DFT results

Compound & Space group & Case & Method & Result & experiment \\
\hline
KMoO2 & R-3m & - & r2SCAN+U & formation energy -1.92 eV/atom & - \\
HgZn$_{3}$Se$_{4}$ & Pmn2$_{1}$, #31 & (210) slab & r2SCAN+rVV10 & surface energy 0.43 J/m2 & - \\
LaBO3 & Cc & - & r2SCAN & shear modulus 40 GPa; Young's modulus 103 GPa & - \\
LaMnO3 & Pnma & - & r2SCAN, from the optical spectrum & plasma energy of the free electrons 2.85 eV & - \\
IrTa3O9 & P6322 & - & r2SCANh & computed band gap 3.18 eV & - \\
NaInBi & P4/nmm, #129 & - & r2SCAN+rVV10 & density 5.76 g/cm³; energy above competing phases 79 meV/atom; cohesive energy 2.32 eV/atom; states at Fermi level 0.30 per eV per atom & - \\
V6GaAs & F4132 & - & r2SCAN & logarithmic mean energy of the phonons that couple in r2SCAN 20.8 meV; London penetration depth without defects in r2SCAN 116 nm; coherence length without defects in r2SCAN 4 nm; spread of the superconducting gap over the Fermi surface in r2SCAN 22 %; product of λ and the phonons' mean square energy in r2SCAN 664 meV²; thermodynamic critical field at 0 K 483 mT & - \\
TlHg$_{3}$Cd$_{3}$SnAs$_{3}$Se$_{12}$ & P1, #1 & - & r2SCAN+rVV10 & formation energy -0.36 eV/atom & - \\
GaAl(BO3)2 & R-3 & - & HSE06 & computed least direct gap 7.06 eV; computed band gap with spin-orbit coupling 7.06 eV; density 4.33 g/cm³; energy above competing phases 12 meV/atom & - \\
Y$_{2}$NbRu$_{2}$ & Fdd2, #43 & - & r2SCAN & volume 21.4 Å³/atom & - \\
TiOS & P2$_{1}$3, #198 & - & r2SCAN+U & density 3.99 g/cm³; energy above competing phases 106 meV/atom & - \\
BiScO$_{4}$ & P2/c, #13 & - & DD-r2SCANH with spin-orbit coupling & computed band gap 3.07 eV & - \\
Ti$_{2}$O$_{2}$Te & C2, #5 & - & r2SCAN+U & density 5.71 g/cm³; energy above competing phases 192 meV/atom; states at Fermi level 0.21 per eV per atom & - \\
BaMo3S6 & Amm2 & - & r2SCAN & volume 22.6 Å³/atom & - \\
Ta3W2B5 & C2/c & - & r2SCAN & volume 10.8 Å³/atom & - \\
1T-TiSe2 & P-3m1 & wavelength: 700, thickness: 10 & r2SCAN+D4 & yellowness b* 10; chroma C* 18; share of sunlight that a flat surface absorbs 58 %; transmittance of daylight through a film 10 nm thick 55 %; width of the hyperbolic range of photon energy 0.00 eV; contrast of the reflectance between polarisations at 700 nm 32 points & - \\
hcp Ag & - & (10$\bar{1}$0) slab & r2SCAN & surface energy 0.95 J/m2 & Ag (Fm-3m): mean surface energy 1.12 J/m² (at the melting point) \\
MgCdTe$_{2}$ & P$\bar{4}$m2, #115 & bands: hse06, direction: fastest, kelvin: 300, field: 100, length: 50 & ensemble Monte Carlo (on r2SCAN's valleys corrected by HSE06) & maximum drift velocity of electrons 1.44 10⁷ cm/s; field at which electrons reach 90% of their maximum velocity 23 kV/cm; field at the electrons' peak velocity 31 kV/cm; fall of the electrons' velocity between the field of its maximum and twice that field 24 %; drift velocity of electrons at 100 kV/cm 0.86 10⁷ cm/s; mean energy of electrons at 100 kV/cm 0.781 eV & - \\
Sc$_{2}$WO$_{6}$ & Pbcn, #60 & - & r2SCANh & net magnetic moment 0.00 μB/atom & - \\
BaGaSi$_{5}$ & Pnma, #62 & - & r2SCAN & bulk modulus 75 GPa & - \\
Sn$_{2}$SbTe$_{2}$ & R3m, #160 & - & r2SCAN & formation energy -0.20 eV/atom & - \\
ScTaCo$_{2}$BiSb & I$\bar{4}$, #82 & - & r2SCAN & density 10.20 g/cm³; energy above competing phases 66 meV/atom; cohesive energy 4.78 eV/atom & - \\
beta-NaFeO2-type MgSiN$_{2}$ & - & - & Boltzmann equation in r2SCAN+rVV10 & share of the lattice thermal conductivity that is tunnelling between modes at 300 K by the Boltzmann equation in r2SCAN 0.53 %; ratio of the best direction's lattice thermal conductivity to the worst's at 300 K by the Boltzmann equation in r2SCAN 1.15; lattice thermal conductivity in its worst direction at 300 K by the Boltzmann equation in r2SCAN 54.49 W/(m K); mean width of the phonons, as a share of their frequency, at 300 K by the Boltzmann equation in r2SCAN 0.40 %; mean lattice thermal conductivity at 300 K by the Boltzmann equation in r2SCAN 59.64 W/(m K); mean lattice thermal conductivity in r2SCAN with dispersion forces at 300 K in grains of 20 nm 10.6 W/(m K) & thermal conductivity 23 W/(m K) (polycrystal, 300 K) \\
Sr$_{2}$Rh$_{3}$Ir$_{2}$B$_{4}$ & Fmmm, #69 & - & r2SCAN & bulk modulus 173 GPa & - \\